Q: What does r2SCAN+U give for CoSiF6 (R-3)?
A: The B_0 is 38 GPa.

Q: What does r²SCAN give for CrSi₂ (Fddd, #70)?
A: The B_0 is 216 GPa.
In experiments on CrSi2 (P6222), the bulk modulus is 172 GPa (single crystal).

Task: estimate the r²SCAN result for Sr2PbO4-type Cd₂SnO₄.
Answer: B_0 156 GPa

Q: What does r²SCAN give for Y₆AuSe₅ (C2/m, #12)?
A: The B_0 is 72 GPa.